Simulation summary

Within r²SCAN, MnCoIr2 (space group P4/mmm) is found to have a mass per unit volume of 15.56 g/cm^3, an E<sub>hull</sub> (compound itself excluded from the hull) of 84 meV per atom, a cohesive energy E<sub>c</sub> of 5.71 eV per atom and a DOS at the Fermi level of 0.69 per eV per atom. YVCo<sub>3</sub> intermetallic (space group I-4m2) was studied in r²SCAN (remark: the magnetic order is undecided), where its maximum magnetic moment on an individual atom equals 1.85 Bohr magnetons, its saturation magnetic polarisation J<sub>s</sub> equals 0.35 T and its absolute DOS spin polarization at E<sub>F</sub> equals 17 %. Within r²SCAN, HfZr2C (space group Cm) is found to have an enthalpy of formation of -0.56 eV per atom. Within r²SCAN, ilmenite-type MgGeO<sub>3</sub> (remark: without LO-TO splitting) is found to have a maximum zone-center phonon frequency (no LO-TO splitting) of 714 cm-1. In the lab, MgGeO3 (R-3) shows a highest zone-centre phonon of 719 cm⁻¹ (powder, 293 K, Raman spectroscopy).